First-principles data

NaAgTe (P4/nmm) by PET-OMAD-S (machine-learned potential) → volume per atom 24.9 Å3/atom
orthorhombic B₂CoW₂ (#71), 2 GPa by PET-MAD-S 1.6 (machine-learned potential) → volume per atom 10.1 Å3/atom; vs experiment: B2CoW2 (Immm) at ambient pressure: volume 10.26 Å³/atom (diffraction)
tetragonal CsNaTe (#129) by DFT-r2SCAN → volume per atom 44.1 Å3/atom
tetragonal Ga₂S₂Te (#109), 1 GPa by revPBE → volume per atom 27.1 Å3/atom
fcc Ca (Fm-3m), at 1 GPa by DFT-PBEsol → volume per atom 38.5 Å3/atom; vs experiment: Ca (Fm-3m) at ambient pressure: volume 43.34 Å³/atom (diffraction)
orthorhombic NbO₈Ti₂V (#35), 12 GPa by DFT-PBEsol → volume per atom 10.1 Å3/atom
rhombohedral CaF₆Sn (#148) by DFT-PBEsol → volume per atom 17.5 Å3/atom
trigonal CdS₂Zn (#156) by DFT-r2SCAN → volume per atom 22.3 Å3/atom
MnTe2 (Pa-3) by PET-OMat-S (machine-learned potential) → volume per atom 21.5 Å3/atom; vs experiment: volume 27.89 Å³/atom (diffraction)
tetragonal H₂MgNi (#123), (001) in-plane biaxial strain of +1% by DFT-PBEsol → volume per atom 8.4 Å3/atom
rhombohedral HgO₆Sn₂Zn (#146) by SevenNet-0 (machine-learned potential) → volume per atom 12.9 Å3/atom
B2 MgPd by rVV10 → volume per atom 16.4 Å3/atom; vs experiment: volume 15.78 Å³/atom (diffraction)